Computed values

Task: estimate the HSE06@PBE result for WSeS in P3m1.
Answer: theoretical maximum gap around the Fermi energy 1.303 eV and theoretical energy separation between the highest filled and lowest empty states 1.303 eV
Experiment gives WSeS (R3m) an optical gap of 1.84 eV (film, 1 layer, photoluminescence band centre).

Task: estimate the PET-OMat-S (machine-learned potential) result for Rb3Ag2AuC6N6 in P-1.
Answer: arithmetic mean of the Voigt and Reuss shear moduli 3.64 GPa, E_Hill 9.77 GPa, highest phonon frequency at q = 0 for the cell used in the calculation 2181 cm⁻¹ and mixing energy relative to RbAuC2N2 and RbAgC2N2 in the R-3 structure -1.485 meV per atom